{"compound": "zinc telluride (ZnTe)", "space_group": "P63mc, No. 186", "system": "+1% strain along [0001], no Poisson relaxation", "method": "PBEsol", "calculated energy gap [eV]": 1.22, "measured": "unstrained ZnTe (F-43m): band gap 2.39 eV (2 K)"}
{"compound": "WO3", "space_group": "P4/nmm", "method": "GW (G0W0@PBE)", "calculated energy gap [eV]": 1.12, "measured": "WO3 (phase not stated): band gap 2.7 eV (indirect, approximate)"}
{"compound": "In3GaN3As", "space_group": "P3m1, No. 156", "method": "PBE", "calculated energy gap [eV]": 0.00}
{"compound": "wurtzite beryllium selenide", "method": "PBEsol", "calculated energy gap [eV]": 3.19, "measured": "BeSe (F-43m): band gap 4.2 eV"}
{"compound": "GeSiO4", "space_group": "Cmmm, No. 65", "system": "uniaxial strain ∥ [001]: +1%", "method": "PBEsol", "calculated energy gap [eV]": 2.80}
{"compound": "cubic potassium hexachlorostannate", "method": "PBEsol", "calculated energy gap [eV]": 2.34}
{"compound": "berlinite aluminum phosphate", "space_group": "P3121, No. 152", "system": "+2% biaxial strain in (0001), no Poisson relaxation", "method": "PBE+D3(BJ)", "calculated energy gap [eV]": 5.41, "measured": "unstrained AlPO4 (phase not stated): optical gap 8.1 eV"}
{"compound": "MgZn5O6", "space_group": "R3", "system": "+2% biaxial strain in the (0001) plane, other dimensions held", "method": "PBEsol", "calculated energy gap [eV]": 1.04}
{"compound": "In3GaN4", "space_group": "P63mc", "method": "PBE", "remark": "doubtful: the gap is so narrow that the bands may be crossed or inverted", "calculated energy gap [eV]": 0.02}
{"compound": "TaScS2", "space_group": "P-6m2, No. 187", "method": "TPSS", "remark": "doubtful: so small a gap may close between the k-points", "calculated energy gap [eV]": 0.03}
{"compound": "lead fluoride (PbF2)", "space_group": "P41212, No. 92", "method": "PBEsol", "calculated energy gap [eV]": 4.10, "measured": "PbF2 (phase not stated): band gap 5.8 eV (300 K)"}
{"compound": "WMoN2", "space_group": "C2/c, No. 15", "method": "AM05", "calculated energy gap [eV]": 0.00}